Calculated properties

formula, symmetry, case, functional, result, experiment
SnSi7C8, "P3m1, trigonal", -, PBE, direction-averaged hole mass m_h (harmonic mean) 0.619 m₀, -
lithium zinc phosphide (LiZnP), "F-43m, cubic", uniaxial [001] strain of +1%, PET-OMat-S (machine-learned potential), cell volume per atom 16 Å3/atom, unstrained LiZnP (F-43m): volume 16.08 Å³/atom (diffraction)